According to hybrid DFT (HSE06), MgCd2TeSe2 (#12) has a density of states within about 0.4 eV of the Fermi energy of 0.055 states/eV per atom.
At the DFT (r2SCAN) level, CsRbIn2Br6 (Cm) shows a largest normal-mode wavenumber at the simulation cell's Brillouin-zone center of 230.4 cm-1 and a CsInBr3–RbInBr3 mixing energy (Imm2 endmembers as reference) of 0.833 meV per atom.
At the PBEsol+DMFT level, Ba3Cr2S6 (I4/mmm) shows a largest long-lived d-shell local moment in the paramagnetic state of 3.039 Bohr magnetons and a largest instantaneous d-electron local moment of 3.292 Bohr magnetons.
According to PET-OMAD-S (machine-learned potential), HfSnGe2O8 (#12) has a GH of 105.5 GPa, a polycrystalline Young's modulus (Hill) of 271.9 GPa, a Hill-averaged Poisson ratio of 0.288, an aggregate compressional wave velocity VP of 6.983 km s⁻¹, a S-wave velocity of the polycrystalline material of 3.808 km s⁻¹ and a Debye temperature from elastic constants of 571.3 K.
According to rVV10, HgHI (#1) has a formation enthalpy of -0.28 eV/atom.
At the DFT (r2SCAN) level, BaGa (#166) (-1.5% [11-20] uniaxial strain) shows a lowest optical-branch frequency at the BZ center (negative for an imaginary mode) of 40.32 cm-1.
According to PET-OMat-S (machine-learned potential), SnSi5C6 (P3m1) has a GH of 155.6 GPa, a polycrystalline Young's modulus (Hill) of 363.8 GPa, a C11 of 397.8 GPa, a C12 of 86.50 GPa, a C13 of 51.37 GPa and a C33 of 476.8 GPa.
According to DFT (LDA), Pb3SnSe4 (R-3m) (remark: doubtful: it includes the strain energy of another functional's geometry) has a formation enthalpy of -0.56 eV/atom.
At the TM level, FeSi (P6/mmm) (on the lattice of FeGe) shows a computed band gap Eg of 0.00 eV. Experimentally, unstrained FeSi (B20 (ε), P213) has a band gap of 0.05 eV.
According to PET-OMat-S+D3(BJ) (machine-learned potential), LaLuSe3 (#62) has a volume of 26.6 Å³/atom.
According to PET-MAD-S 1.6 (machine-learned potential), Pb3SnSTe3 (#160) has a formation enthalpy of -0.49 eV/atom.
At the PET-OMAD-S (machine-learned potential) level, Ag3Te2 (P-3m1) shows a GH of 8.52 GPa, a polycrystalline Young's modulus (Hill) of 24.42 GPa, a C11 of 70.56 GPa, a C12 of 60.90 GPa, a C13 of 54.12 GPa and a C33 of 76.04 GPa.
According to MACE-MPA-0 (machine-learned potential), TiHfTaGe6 (P2) (remark: without LO-TO splitting) has a maximum zone-center phonon frequency (no LO-TO splitting) of 275 cm-1.
According to DFT (PBEsol), LaEuPo2 (#123) (shear strain of +0.75% between the [001] and [100] directions) (remark: without LO-TO splitting) has a maximum zone-center phonon frequency (no LO-TO splitting) of 132 cm-1.
According to DFT (LDA), SrCO3 (R3m) (-1% uniaxial strain along [1-100]) has a computed band gap Eg of 4.21 eV.
At the DFT (PBEsol) level, yttrium oxytelluride (#164) (remark: without LO-TO splitting) shows a maximum zone-center phonon frequency (no LO-TO splitting) of 446 cm-1.
At the TM level, Pb4SnSe2Te3 (R3m) (-4.5% biaxial strain in the (0001) plane) shows a computed band gap Eg of 0.00 eV.
According to DFT (r2SCAN), MgCd2STe2 (P3m1) has a direction-averaged hole mass mh (harmonic mean) of 0.295 m_e, a GH of 15.26 GPa, a polycrystalline Young's modulus (Hill) of 40.97 GPa, a C11 of 67.45 GPa and a C12 of 32.15 GPa.
At the optPBE-vdW level, TiNbB4 (#51) (superlattice with 2/2 periodicity) shows a density of states within about 0.4 eV of the Fermi energy of 0.282 states/eV per atom.
According to DFT (LDA), ordered CdS0.2Se0.8 (#139) (remark: doubtful: it includes the strain energy of another functional's geometry) has a formation enthalpy of -0.45 eV/atom.
At the vdW-DF3-opt2 level, TiF2 (R3m) shows a volume of 11.5 Å³/atom. As measured, TiF2 (Fm-3m) has a volume of 11.42 Å³/atom (diffraction).
According to TPSSh, Li2TlPO4 (#121) has a computed band gap Eg of 4.22 eV.
At the DFT (r2SCAN) level, CsRbPb2STe2 (#8) (shear strain of +1.8% between the [001] and [010] directions) shows an E_strain of 0.301 meV per atom and a τ_shear of 0.123 GPa.
According to DFT (r2SCAN), LaYTa2O8 (#3) (-1.2% biaxial strain parallel to (001)) has a lowest optical-branch frequency at the BZ center (negative for an imaginary mode) of 110.8 cm-1, a mean high-frequency relative permittivity of 4.347 and a mean long-wavelength refractive index of 2.085.
According to MACE-MPA-0 (machine-learned potential), In3BSb4 (#121) has a K0 of 48 GPa.
At the DFT (PBEsol) level, BaHgPH (#129) shows a lowest optical-branch frequency at the BZ center (negative for an imaginary mode) of 46.91 cm-1.
According to PET-OMAD-S (machine-learned potential), Na2HgSiS2Se2 (#42) has a volume of 25.9 Å³/atom.
At the DFT (r2SCAN) level, Na2ScGaS4 (#82) shows a volume of 24.8 Å³/atom.
At the DFT (r2SCAN) level, Mg2Cd3ZnO6 (#5) shows a volume of 17.0 Å³/atom.
According to MACE-MPA-0 (machine-learned potential), Sr5Ga (#123) has a GH of 10.41 GPa, a polycrystalline Young's modulus (Hill) of 26.33 GPa, a C11 of 38.96 GPa, a C12 of 5.22 GPa, a C13 of 13.04 GPa and a C33 of 27.96 GPa.
According to hybrid DFT (HSE06), ordered Sc2TiMg0.5Zn0.5N (#139) has a volume of 16.3 Å³/atom.
At the DFT (PBEsol) level, Ba3SSe2 (Immm) (remark: without LO-TO splitting) shows a maximum zone-center phonon frequency (no LO-TO splitting) of 178 cm-1.